Computed values

Task: estimate the r2SCAN result for SnGa4Se7 (tin gallium selenide) (No. 7) (+1% axial strain in the [001] direction).
Answer: longest distance from Sn to its first shell of neighbours 3.097 Å and mean transverse strain -0.197 %

Task: estimate the GFN1-xTB (tight binding) result for AlB3N4 (No. 6) (-1% axial strain in the [100] direction) (remark: doubtful).
Answer: hole mass (harmonic mean over directions) 1.281 m_e

Q: What does PBE give for CuAu-type InGaAs2 (-1.5% axial strain in the [110] direction) (remark: without LO-TO splitting)?
A: The highest zone-center phonon is 233 cm-1.

Q: What does PET-OMat-S (machine-learned potential) give for AuCu2I3 (gold copper iodide) (No. 156) (+2.4% axial strain in the [11-20] direction)?
A: The volume is 30.2 Å³/atom.

Task: estimate the PBEsol result for CuPt-ordered InGaSb2 (No. 160).
Answer: volume 31.6 Å³/atom

Q: What does PBEsol give for CsSnBrI2 perovskite (No. 123)?
A: The shear modulus (Hill average) is 8.88 GPa, the Young's modulus (Hill average) is 23.13 GPa, the elastic constant C11 is 46.35 GPa, the elastic constant C12 is 4.21 GPa, the elastic constant C13 is 6.14 GPa and the elastic constant C33 is 49.66 GPa.

Task: estimate the TPSS result for SnSi5C6 (No. 8) (+1.5% axial strain in the [001] direction).
Answer: electron effective mass 0.38 m_e

Q: What does PBEsol give for CoPdGe2 (P21)?
A: The density of states within about 0.2 eV of the Fermi level is 0.514 states/eV per atom.

Task: estimate the WC result for lead hafnate (PbHfO3) (No. 62).
Answer: volume 13.8 Å³/atom
In the lab, PbHfO3 (Pbam) shows a volume of 14.12 Å³/atom (diffraction).

Task: estimate the r2SCAN result for CdZn9 (Amm2) (at 5 GPa).
Answer: calculated band gap 0.00 eV

Task: estimate the r2SCAN+rVV10 result for PbSnSSe (No. 38).
Answer: hole mass (harmonic mean over directions) 0.169 m_e

Task: estimate the PBEsol result for CsPbBr2I (No. 123) (biaxially strained by +1.6% in the (100) plane, cell otherwise fixed) (remark: doubtful).
Answer: energy relative to the unstrained cell 3.340 meV/atom

Task: estimate the PET-OMAD-S (machine-learned potential) result for CoPdPt2Ge2Si2 (No. 107) ((001) biaxial strain, ε = +1%).
Answer: energy relative to the unstrained cell 2.135 meV/atom and mean in-plane stress, positive in tension 2.372 GPa

Task: estimate the MACE-MPA-0 (machine-learned potential) result for Sn4S5Se3 (No. 160) ((0001) biaxial strain, ε = -1.6%).
Answer: energy relative to the unstrained cell 3.650 meV/atom and mean in-plane stress, positive in tension -1.464 GPa

Task: estimate the PBE result for AlB5N3P3 (Amm2) (remark: doubtful: it includes the strain energy of another functional's geometry).
Answer: formation energy -0.13 eV/atom

Task: estimate the PBE+D3(BJ) result for HfMoS4 (hafnium molybdenum sulfide) (No. 6) ((001) biaxial strain, ε = +2%).
Answer: lattice constant a 5.949 Å, lattice constant b 3.367 Å, lattice constant c 6.109 Å, density 5.764 g/cm³, mean distance to the nearest neighbour 2.457 Å and shortest distance from Hf to its first shell of neighbours 2.523 Å

Task: estimate the r2SCAN result for a nanosheet of hafnium disulfide (HfS2).
Answer: electron effective mass 0.46 m_e

Q: What does LDA give for Mn2SnMoO7 (Cm) (-1% biaxial strain in the (001) plane)?
A: The lattice constant a is 6.614 Å, the lattice constant b is 8.466 Å, the lattice constant c is 5.338 Å, the density is 4.988 g/cm³, the mean distance to the nearest neighbour is 1.883 Å and the shortest distance from Sn to its first shell of neighbours is 1.951 Å.

Task: estimate the rev-vdW-DF2 result for CaSn3O4 (calcium tin oxide) (No. 8) (pressure: 2 GPa).
Answer: electron effective mass 0.45 m_e

Task: estimate the PBEsol result for the Co-Ir compound Co3Ir (No. 25) ((001) biaxial strain, ε = +3%).
Answer: magnetic moment 1.40 μB/atom

Task: estimate the PBE result for zinc-blende ZnS (No. 216) ((001) biaxial strain, ε = +1.2%).
Answer: density 3.970 g/cm³, mean distance to the nearest neighbour 2.366 Å, shortest distance from Zn to its first shell of neighbours 2.366 Å, longest distance from Zn to its first shell of neighbours 2.366 Å and strain normal to the (001) plane -1.394 %
When unstrained ZnS (sphalerite, F-43m) is measured, the density is 4 g/cm³ (specific gravity).

Q: What does TPSS give for the Au-Be compound AuBe (No. 221)?
A: The volume is 12.8 Å³/atom.
Experimentally, AuBe (P213) has a volume of 12.71 Å³/atom (diffraction).

Task: estimate the PET-OMAD-S (machine-learned potential) result for Al5N2PAs2 (No. 160) (-2.4% axial strain in the [0001] direction).
Answer: volume 16.7 Å³/atom

Task: estimate the r2SCAN+D3(BJ) result for alpha-SnO (P4/nmm) (-1.2% biaxial strain in the (001) plane).
Answer: lowest optical phonon at the zone centre (negative if imaginary) 119.7 cm⁻¹

Task: estimate the HSE06@PBE result for octalithium plumbate (Li8PbO6) (No. 148).
Answer: calculated smallest direct gap 4.209 eV

Task: estimate the HSE03 result for cubic sodium selenoantimonate ((001) biaxial strain, ε = +2%).
Answer: calculated band gap 1.65 eV

Q: What does PBEsol give for L12 NiAu3 (Pm-3m)?
A: The shear modulus (Hill average) is 30.84 GPa, the Young's modulus (Hill average) is 87.58 GPa, the elastic constant C11 is 205.4 GPa, the elastic constant C12 is 171.3 GPa, the elastic constant C44 is 45.81 GPa and the Poisson's ratio (Hill average) is 0.420.

Q: What does PBEsol give for HgMgS2 (P3m1)?
A: The bulk modulus is 59 GPa.

Q: What does PBE give for KNaLi2Se2 (potassium sodium lithium selenide) (No. 99) ((001) biaxial strain, ε = -1%)?
A: The lowest optical phonon at the zone centre (negative if imaginary) is 76.97 cm⁻¹, the mean electronic relative permittivity is 4.305, the long-wavelength refractive index (mean over directions) is 2.075 and the birefringence (extraordinary less ordinary index) is -0.027.

Q: What does MACE-MPA-0 (machine-learned potential) give for Ba2CdTeS6 (No. 87) (pressure: 4.5 GPa)?
A: The volume is 25.2 Å³/atom.

Q: What does PBE give for a sheet of Hf2SSe3?
A: The ionization potential is 5.69 eV.

Q: What does r2SCAN give for nonacobalt octasulfide (Co9S8) (No. 225) ((110) biaxial strain, ε = -1.5%)?
A: The volume is 13.2 Å³/atom.
When unstrained Co9S8 (Fm-3m) is measured, the volume is 14.39 Å³/atom (diffraction).